When D022 niobium trialuminide (I4/mmm) (-2% biaxial strain in the (110) plane) is calculated with HISS, the N(E) within ~0.2 eV of E_F is 0.108 states/eV per atom, the strain-induced change in total energy is 15.23 meV per atom and the mean biaxial stress (tension positive) is -8.161 GPa. When Fe3NiSi4 (R3) (at 7.5 GPa) is calculated with DFT (LDA), the mean atomic volume is 10.2 Å³ per atom. When bcc hafnium is calculated with DFT-r2SCAN, the mean atomic volume is 22.2 Å³ per atom. Experiment gives Hf (P63/mmc) a volume of 22.38 Å³/atom (diffraction). When Pb2HfNbO6 (I4mm) is calculated with r²SCAN+rVV10, the N(E) within ~0.2 eV of E_F is 0.430 states/eV per atom. When AgCu4In3 (P3m1) is calculated with DFT-r2SCAN, the mean atomic volume is 17.1 Å³ per atom. When Co2Ni2Cu3 (Imm2) (-1.5% uniaxial strain along [001], other dimensions held) is calculated with PBEsol+DMFT, the maximum PM-phase persistent d-shell moment is 1.278 μB, the max. instantaneous d moment is 1.709 μB and the quasi-particle mass in units of the bare band mass is 3.258. We ran DFT-HSE06 on Al5Ga2P6As (R3m) (at 1 GPa) and found that its volume change is -1.106 %. When lead zirconate (Amm2) (+1.5% uniaxial strain along [001]) is calculated with DFT-r2SCAN, the average electron effective mass is 0.37 m₀.